## SnAs3 in Pnnm
r2SCAN meta-GGA results
average volume per atom: 28.0 Å³/atom

## AgAs<sub>2</sub>Ga<sub>3</sub>S<sub>2</sub> in #26
HSE06 hybrid DFT results
average volume per atom: 22.5 Å³/atom

## SnTaSe2 in P63/mmc
rev-vdW-DF2 results
average volume per atom: 23.6 Å³/atom

## MgAl3GeN5 in Pmn21
r2SCAN meta-GGA results
average volume per atom: 10.9 Å³/atom

## Ag<sub>3</sub>Al<sub>4</sub>Ga<sub>2</sub> in #164
r2SCAN meta-GGA results
average volume per atom: 16.6 Å³/atom

## GeSe in #186
r2SCAN+rVV10 results
average volume per atom: 25.2 Å³/atom
measured: GeSe (Pnma): volume 22.57 Å³/atom (diffraction)

## O<sub>8</sub>Sb<sub>3</sub>Zn in #71
r2SCAN meta-GGA results
average volume per atom: 11.9 Å³/atom

## C<sub>2</sub>N<sub>4</sub>Th in #70
r2SCAN+rVV10 results
average volume per atom: 13.0 Å³/atom